Computed values

ordered In<sub>0.4</sub>Ga<sub>0.6</sub>P (No. 5) by DFT-r2SCAN -> hole effective mass (harmonic mean over directions) 0.214 mₑ
wurtzite boron phosphide (No. 186) by GFN1-xTB (tight binding) -> bulk modulus B<sub>0</sub> 163 GPa [experiment: BP (F-43m): bulk modulus = 172 GPa]